Crystal, Symmetry, System, Theory, Remark, Result, expt.
Al2TaNbO8, Cm, "cadmium substitutional on aluminum (site 1 of 2), 1-in-6 replacement", HSE06+D3(BJ), -, theoretical largest energy gap near the Fermi level 3.684 eV; theoretical HOMO-LUMO energy gap ΔE_HL 1.276 eV; total magnetic moment per cell 1 μ_B; maximum local spin moment 0.435 μ_B, -
defect chalcopyrite mercury gallium selenide, I-4, "neutral antisite selenium on the gallium sublattice (site 2 of 2), periodic cell with 35 atoms", r²SCAN, -, theoretical largest energy gap near the Fermi level 0.602 eV; theoretical HOMO-LUMO energy gap ΔE_HL 0.602 eV, "undoped HgGa2Se4 (I-4): band gap = 1.95 eV (300 K, unpolarized, optical absorption)"
NaMg4LaBi4, P2/m, -, LDA, -, theoretical largest energy gap near the Fermi level 0.472 eV; theoretical HOMO-LUMO energy gap ΔE_HL 0.472 eV, -
Cd6ZnS7, R3, "neutral sulfur vacancy (site 3 of 3), periodic cell with 28 atoms", r2SCAN+rVV10, -, theoretical largest energy gap near the Fermi level 2.181 eV; theoretical HOMO-LUMO energy gap ΔE_HL 2.181 eV, -
MoSSe, R3m, biaxially strained by -3% in the ordered crystal's own (0001) plane, r2SCAN+D3(BJ)-ATM, -, theoretical largest energy gap near the Fermi level 1.179 eV; theoretical HOMO-LUMO energy gap ΔE_HL 1.179 eV, "MoSSe (Janus 1H monolayer, P3m1): optical gap = 1.75 eV (monolayer, 77 K, photoluminescence)"
Mg3GaAlO6, R3m, "Cl substituting for O (site 4 of 6), 1 in 24", HSE, -, theoretical largest energy gap near the Fermi level 2.428 eV; theoretical HOMO-LUMO energy gap ΔE_HL 0.602 eV; maximum local spin moment 0.070 μ_B, -
ScInN2, P2/m, -, HSE, -, theoretical largest energy gap near the Fermi level 2.753 eV; theoretical HOMO-LUMO energy gap ΔE_HL 2.753 eV, -
orthorhombic perovskite BTO, -, "vanadium substitutional on titanium, 1-in-6 replacement", PBEsol+U, doubtful, theoretical largest energy gap near the Fermi level 0.993 eV, "undoped BaTiO3 (perovskite, P4mm): band gap = 3.3 eV (approximate)"
Ge4Si, C2/m, "neutral antisite silicon on the germanium sublattice (site 3 of 4), periodic cell with 30 atoms", r2SCAN0, -, theoretical largest energy gap near the Fermi level 1.632 eV; theoretical HOMO-LUMO energy gap ΔE_HL 1.632 eV, "undoped Ge0.8Si0.2 (alloy, Fd-3m): band gap = 0.86 eV (single crystal)"
t-hafnia, -, biaxially strained by -2% in the (001) plane, GGA-PBEsol, -, theoretical largest energy gap near the Fermi level 4.526 eV; theoretical HOMO-LUMO energy gap ΔE_HL 4.526 eV, "unstrained HfO2 (monoclinic, P21/c): band gap = 5.7 eV"
MgZn4O5, Cm, "nitrogen substitutional on oxygen (site 5 of 5), 20% N-doped", r²SCAN, -, theoretical largest energy gap near the Fermi level 1.203 eV; theoretical HOMO-LUMO energy gap ΔE_HL 0.000 eV, "Mg0.2Zn0.8O (wurtzite, P63mc): band gap = 3.58 eV (film, 300 K, UV-Vis transmittance and reflectance)"
Al2SeS, -, "cadmium substitutional on aluminum (next to 1 Al and 3 S) in a sheet, 7.14% Cd-doped", HSE06@PBE, -, theoretical largest energy gap near the Fermi level 1.653 eV; theoretical HOMO-LUMO energy gap ΔE_HL 0.981 eV; total magnetic moment per cell 1 μ_B; maximum local spin moment 0.103 μ_B, -
Li4Co3OF8, Cm, "neutral fluorine vacancy (site 6 of 8), periodic cell with 48 atoms", PBE0, -, theoretical largest energy gap near the Fermi level 3.037 eV; theoretical HOMO-LUMO energy gap ΔE_HL 3.037 eV; total magnetic moment per cell 26 μ_B; maximum local spin moment 2.660 μ_B, -
InGa2AlO6, Cm, "neutral In-on-Ga antisite (6-fold site), 30-atom cell", GGA-PBE, -, theoretical largest energy gap near the Fermi level 2.192 eV; theoretical HOMO-LUMO energy gap ΔE_HL 2.192 eV, -
In2GaP3, P3m1, "lead substitutional on gallium (site 1 of 2), 1-in-6 replacement", HSE, -, theoretical largest energy gap near the Fermi level 0.555 eV; theoretical HOMO-LUMO energy gap ΔE_HL 0.000 eV, -
InGa3B2P6, P3m1, -, HSE06@PBE, -, theoretical largest energy gap near the Fermi level 0.913 eV; theoretical HOMO-LUMO energy gap ΔE_HL 0.913 eV, -
La4Y2O9, P-1, "neutral oxygen vacancy (site 5 of 5), periodic cell with 30 atoms", GGA-PBE, -, theoretical largest energy gap near the Fermi level 2.672 eV; theoretical HOMO-LUMO energy gap ΔE_HL 0.738 eV, -
AgBiMo2O8, I-4, -, HSE, -, theoretical largest energy gap near the Fermi level 3.341 eV; theoretical HOMO-LUMO energy gap ΔE_HL 3.341 eV, -
ZnCdC2O6, R-3, "neutral native carbon interstitial, periodic cell with 40 atoms", PBE+D3, -, theoretical largest energy gap near the Fermi level 2.014 eV; theoretical HOMO-LUMO energy gap ΔE_HL 2.014 eV, -
Zn4GeSiO8, I-4, -, HSE, -, theoretical largest energy gap near the Fermi level 4.224 eV; theoretical HOMO-LUMO energy gap ΔE_HL 4.224 eV, -
α-lithium aluminum oxide, -, "neutral antisite aluminum on the lithium sublattice, periodic cell with 64 atoms", AM05, -, theoretical largest energy gap near the Fermi level 4.696 eV; theoretical HOMO-LUMO energy gap ΔE_HL 1.817 eV, -
BeAgGaS3, P-1, -, GGA-PBE, -, theoretical largest energy gap near the Fermi level 2.071 eV; theoretical HOMO-LUMO energy gap ΔE_HL 2.071 eV, -
barium antimonate (BaSb2O6), P-31m, -, GGA-PBEsol, -, theoretical largest energy gap near the Fermi level 2.995 eV; theoretical HOMO-LUMO energy gap ΔE_HL 2.995 eV, -
Cd2MnS3, P3m1, "Se substituting for S (next to 3 Cd and 1 Mn), 1 in 12", GGA-PBEsol, not the ground state, theoretical largest energy gap near the Fermi level 0.482 eV; theoretical HOMO-LUMO energy gap ΔE_HL 0.482 eV, -
HfZr3O8, Pmm2, "neutral oxygen vacancy (site 5 of 6), periodic cell with 24 atoms", GGA-PBE, -, theoretical largest energy gap near the Fermi level 2.605 eV; theoretical HOMO-LUMO energy gap ΔE_HL 1.027 eV, -
Pb4SSeTe2, P-1, "neutral antisite selenium on the lead sublattice (next to 1 S, 2 Se and 3 Te), periodic cell with 32 atoms", HSE, -, theoretical largest energy gap near the Fermi level 0.857 eV; theoretical HOMO-LUMO energy gap ΔE_HL 0.857 eV, -
MoWSe4, P-6m2, "bismuth substitutional on selenium (next to 3 Mo), 1-in-16 replacement", HSE, -, theoretical largest energy gap near the Fermi level 1.062 eV; theoretical HOMO-LUMO energy gap ΔE_HL 0.000 eV, "Mo0.5W0.5Se2 (monolayer, P63/mmc): optical gap = 1.57 eV (monolayer, 300 K, photoluminescence)"
lutetium fluoride (LuF3), P-3m1, "cadmium substitutional on lutetium, biaxial ε_∥ = +1.2% on (0001), doping level 1/9", GGA-PBE, doubtful, theoretical largest energy gap near the Fermi level 6.329 eV, -
GeSi2, P3m1, -, GGA-PBEsol, -, theoretical largest energy gap near the Fermi level 0.439 eV; theoretical HOMO-LUMO energy gap ΔE_HL 0.439 eV, -
Cd3S2Se, P3m1, "neutral native sulfur interstitial, periodic cell with 36 atoms", HSE06@PBE, -, theoretical largest energy gap near the Fermi level 1.452 eV; theoretical HOMO-LUMO energy gap ΔE_HL 1.452 eV, -
Al4P2AsSb, Pm, "germanium substitutional on arsenic, 1-in-4 replacement", r²SCAN, -, theoretical largest energy gap near the Fermi level 0.733 eV; theoretical HOMO-LUMO energy gap ΔE_HL 0.000 eV, -
KPd2O3, R-3m, -, HSEsol, -, theoretical largest energy gap near the Fermi level 1.783 eV; theoretical HOMO-LUMO energy gap ΔE_HL 1.783 eV, -